rutile vanadium dioxide [No. 136] was studied in r2SCAN meta-GGA (remark: doubtful: it includes the strain energy of another functional's geometry), where its formation energy equals -2.64 eV/atom. Experimentally, it has a formation enthalpy of -713 kJ/mol (tetragonal). Nb2Mo2W2IrPt [No. 1] (2:2 superlattice) was studied in r2SCAN meta-GGA, where its formation energy equals -0.19 eV/atom. Within RPBE, PbCdSeTe [No. 160] (remark: doubtful: it includes the strain energy of another functional's geometry) is found to have a formation energy of -0.39 eV/atom. Within DFT-LDA, a 2D form of MoTe2 (molybdenum ditelluride) is found to have a formation energy of -0.19 eV/atom. Within DFT (PBEsol), MnP-type platinum silicide is found to have a formation energy of -0.74 eV/atom. As measured, it has a formation enthalpy of -120 kJ/mol, or -0.62 eV/atom (298.15 K). Within DFT (PBEsol), Pb2Si2CGe3 [No. 25] is found to have a formation energy of 0.37 eV/atom. MoWN2 [P3m1] (2 + 2 superlattice) was studied in SevenNet-0 (machine-learned potential), where its formation energy equals -0.34 eV/atom. Ta2Nb2AsP3 [No. 8] (1:1 superlattice) was studied in MACE-MPA-0 (machine-learned potential), where its formation energy equals -0.84 eV/atom. Cu4O2SeS [No. 4] (2:2 superlattice) was studied in DFT (PBEsol), where its formation energy equals -0.33 eV/atom. InBSb2 [No. 115] was studied in RPBE (remark: doubtful: it includes the strain energy of another functional's geometry), where its formation energy equals 0.41 eV/atom. YScAl2N4 [No. 8] was studied in MACE-MPA-0 (machine-learned potential), where its formation energy equals -1.35 eV/atom. ordered PbGe0.5Si0.5 [No. 115] was studied in DFT (PBEsol), where its formation energy equals 0.35 eV/atom. TiVCrN3 [No. 164] was studied in DFT (PBEsol), where its formation energy equals -1.23 eV/atom. Within DFT (PBE), InGaPAs [No. 156] is found to have a formation energy of -0.28 eV/atom. Within DFT (PBE), Ta3CN2 [No. 187] (remark: doubtful: it includes the strain energy of another functional's geometry) is found to have a formation energy of -0.88 eV/atom. HfZrCN [No. 187] (2:2 superlattice) was studied in r2SCAN meta-GGA (remark: doubtful: it includes the strain energy of another functional's geometry), where its formation energy equals -1.42 eV/atom. Within PW91, Y2Al2SiGe [No. 12] (2:2 superlattice) (remark: doubtful: it includes the strain energy of another functional's geometry) is found to have a formation energy of -0.66 eV/atom. Within DFT (PBE), MgCu2Si [P63/mmc] is found to have a formation energy of -0.03 eV/atom. Within rSCAN, VCo2Sn [Fm-3m] (remark: doubtful: it includes the strain energy of another functional's geometry) is found to have a formation energy of -0.09 eV/atom. Within r²SCAN+rVV10, ordered W0.5Mo0.5Se2 [No. 187] (remark: doubtful: it includes the strain energy of another functional's geometry) is found to have a formation energy of -0.67 eV/atom. ordered Si0.75Sn0.25 [No. 156] was studied in DFT (PBEsol), where its formation energy equals 0.14 eV/atom. Within PET-OMat-S (machine-learned potential), ordered CdS0.75Se0.25 [No. 38] is found to have a formation energy of -0.64 eV/atom. WTiO4 [No. 65] was studied in DFT (PBEsol) (remark: doubtful: it includes the strain energy of another functional's geometry), where its formation energy equals -2.50 eV/atom. NbMoTiVSi4 [No. 25] (1:1 superlattice) was studied in DFT (PBEsol), where its formation energy equals -0.40 eV/atom.